Measurements on unstrained K2NaAlF6 (Fm-3m) find a highest zone-centre phonon of 590 cm⁻¹ (infrared band). PBEsol gives K2NaAlF6 (Fm-3m) (+2% biaxial strain in the (111) plane, other dimensions held) (remark: without LO-TO splitting) a highest zone-center phonon of 556 cm⁻¹.
GFN1-xTB (tight binding) gives In₄P₂AsSb (P4̄m2) a volume of 29 Å³ per atom.
r2SCAN gives Ba₅Nb₂V₂O₁₅ (P3̄m1) a magnetic moment of 0.0 μB per atom.
Experimentally, Li2AuBi (F-43m) has a volume of 18.38 Å³/atom (diffraction). PET-OMat-S (machine-learned potential) gives Li2AuBi (F-43m) a volume of 20 Å³ per atom.
rev-vdW-DF2 gives ordered W₀.₅Mo₀.₅O₃ (P2₁/m) (under biaxial strain of +1.5% in the (001) plane) an electron effective mass of 0.65 electron masses.
PBE predicts that Rb₂AgBiCl₆ (rubidium silver bismuth chloride) (P4/mmm) has a volume of 34 Å³ per atom.
PBE predicts that NiAgCo₂ (P4/mmm) has a volume of 13 Å³ per atom.
PBE gives ordered PdGe₀.₂₅Si₀.₇₅ (Pm) (uniaxial [100] strain of +2%) a volume of 15 Å³ per atom.